{"compound": "cubic tin(II) telluride", "system": "+1% [111] uniaxial strain", "method": "PBEsol", "volume [Å³/atom]": 31.0, "measured": "unstrained SnTe (Fm-3m): volume 31.11 Å³/atom (diffraction)"}
{"compound": "trigonal TaPt2S2Se4", "space_group": "P3m1", "system": "+1% [11-20] uniaxial strain", "method": "MS-B86bl", "mean density of states in a window of roughly ±0.2 eV centred on EF [states/eV per atom]": 0.253}
{"compound": "tetragonal BeHgSnSe4", "space_group": "I-4", "method": "PET-OMAD-S (machine-learned potential)", "incompressibility [GPa]": 37}
{"compound": "Ti3IrNi3Si5", "space_group": "R3m", "method": "PBEsol", "mean density of states in a window of roughly ±0.4 eV centred on EF [states/eV per atom]": 0.496}